1. HfV₂Ga₄ [I4/mmm]: HSE calculated band gap 0.00 eV; vs observed: band gap = 0 eV (a metal, no gap)
2. NbWCrN₃ [Cm], neutral antisite Cr on the Nb sublattice (CrNb), supercell size: 24 atoms, reference: pure elements: MACE-MPA-0 (machine-learned potential) defect formation energy 1.59 eV